Computed values

- trigonal ZnCoO2 (No. 156), (0001) plane strained biaxially by -0.75%: PBE (remark: not the ground state) V/N 12 Å^3/atom
- monoclinic SnCa2TeO6 (No. 12), (001) plane strained biaxially by +1%: PBE V/N 14 Å^3/atom
- hexagonal CrNbGe (No. 189), +4.5% uniaxial strain parallel to [0001]: PBEsol V/N 15 Å^3/atom
- tetragonal PbTiO3 (P4mm): PW91 V/N 14 Å^3/atom [measured: volume 12.62 Å³/atom (298 K, diffraction)]
- Zr2NbN3 (P-3m1): PET-OMAD-S (machine-learned potential) V/N 11 Å^3/atom
- orthorhombic PdGe2 (No. 64): r²SCAN V/N 17 Å^3/atom
- CsSnCl2Br (P4/mmm), +1% biaxial strain in the (001) plane: PET-OMAD-S (machine-learned potential) V/N 36 Å^3/atom
- monoclinic ordered Hf0.5Zr0.5O2 (No. 7): MACE-MPA-0+D3(BJ) (machine-learned potential) V/N 12 Å^3/atom
- Se (C2/m): PBE V/N 23 Å^3/atom [measured: Se (P21/c): volume 29.81 Å³/atom (299 K, diffraction)]
- magnesia, P = 6 GPa: rigid-ion Morse (force field) V/N 9 Å^3/atom [measured: MgO (Fm-3m) at ambient pressure: volume 9.33 Å³/atom (298 K, diffraction)]
- orthorhombic ZrHf3CN3 (No. 25): PET-MAD-S 1.6 (machine-learned potential) V/N 12 Å^3/atom
- MgZnO2 (P-3m1), -2.4% uniaxial strain along [11-20]: r2SCAN+D3(BJ)-ATM V/N 9 Å^3/atom
- NiCu7 (Cmmm), at 12 GPa: GFN1-xTB (tight binding) V/N 12 Å^3/atom
- tetragonal Mn3Ca2Ba2HgO8 (No. 123): PBEsol V/N 15 Å^3/atom
- monoclinic Ag2Co2MnMg (No. 11), -1.5% uniaxial strain parallel to [001]: PBEsol V/N 14 Å^3/atom
- tetragonal ZrSi5N8 (No. 82), -0.8% uniaxial strain parallel to [100]: PET-OMAD-S (machine-learned potential) V/N 11 Å^3/atom
- hexagonal lithium chloride (No. 186), P = 2 GPa: PBE V/N 19 Å^3/atom [measured: LiCl (Fm-3m) at ambient pressure: volume 17.00 Å³/atom (diffraction)]
- PrCoP4 (Pbam): PBE V/N 19 Å^3/atom
- auricupride (Cu3Au): PET-OMat-S (machine-learned potential) V/N 13 Å^3/atom [measured: volume 13.08 Å³/atom (diffraction)]
- orthorhombic WVN2 (No. 44), -2% uniaxial strain parallel to [100]: PBEsol V/N 9 Å^3/atom
- tetragonal niobium monoarsenide (No. 109): SCAN V/N 17 Å^3/atom [measured: volume 17.39 Å³/atom (diffraction)]
- orthorhombic ordered Ta0.5Nb0.5N (No. 44): MACE-MPA-0 (machine-learned potential) V/N 11 Å^3/atom
- CoNi3Si4 (Pm), +3% biaxial strain in the (100) plane: PBEsol V/N 12 Å^3/atom
- CdZn3Te4 (Cm), -2.25% biaxial strain in the (001) plane: Stillinger-Weber (force field) V/N 29 Å^3/atom